Calculated properties

Formula  Symmetry  System  expt.  Functional  Result
Li2Zn3Mo4N8  P-3m1  -  -  r2SCAN  net spin moment 0.00 μB/atom
SrBaNI  R$\bar{3}$m  -  -  r2SCAN+rVV10  net spin moment 0.00 μB/atom
ZrHgO$_3$  R$\bar{3}$c  -  -  r2SCAN  density ρ 8.50 g/cc; crystal binding energy relative to isolated atoms 5.25 eV/atom
ScRu2  P63/mmc  -  -  r2SCAN  net spin moment 0.00 μB/atom
B$_2$OS$_2$  C2/c  -  -  r2SCAN+rVV10  density ρ 1.88 g/cc; crystal binding energy relative to isolated atoms 5.39 eV/atom
VNbK$_2$O$_6$  Imm2  -  -  r2SCAN  calculated direct gap E$_g$^dir 2.35 eV
CsSbO$_2$  C2/c  -  -  HSE06  static ε$_r$ 9.6
Ga$_2$AsSeBr  Pmn2$_1$  -  -  HSE06  formation energy from the elements -0.69 eV/atom
GaAl2AsSe3  Cm  -  -  r2SCAN+rVV10 with independent particles and HSE06's gap  IPA optical dielectric constant 6.62; difference in optical absorption threshold between polarizations 1.04 eV; maximum theoretical power conversion efficiency (PCE) of a solar absorber layer 500 nm thick 12.7 %; α at λ = 589 nm 0.50 per μm
NiNbSi  Pnma  -  -  r2SCAN  density ρ 7.43 g/cc; energy relative to competing phases -47 meV atom⁻¹; crystal binding energy relative to isolated atoms 6.01 eV/atom; Fermi-level density of states 0.61 per eV per atom
ZnP$_5$S$_3$  P$\bar{1}$  -  -  an independent-particle absorption spectrum (r2SCAN+rVV10, shifted to HSE06's gap)  double refraction for 589 nm light 0.541; 589 nm refractive index 2.79; calculated blueshift of the optical absorption onset from the electronic band gap 0.06 eV
Li4(CN2)F2  C2/m  -  -  HSE06  V/N 10.4 Å3/atom
BaSn3Sb4  Pm-3m  wavelength: 800, thickness: 10  -  PBEsol, for the best-conducting or the mean polarisation  ħω_p of the lowest plasmon (most conductive polarisation or polarisation average) 13.62 eV
La2YTh  P4/mmm  -  -  anisotropic Eliashberg theory in PBEsol  superconducting critical temperature T$_c$ (anisotropic Migdal–Eliashberg) 7.3 K
ZrTiSe4  P2/c  -  ZrTiSe4 (P2/m): volume 23.13 Å³/atom (diffraction)  r2SCAN+rVV10  V/N 24.6 Å3/atom
Li$_2$NaP$_2$  I4/mmm  -  -  isotropic Eliashberg theory in PBEsol  superconducting critical temperature T$_c$ from the isotropic Eliashberg equations 0.0 K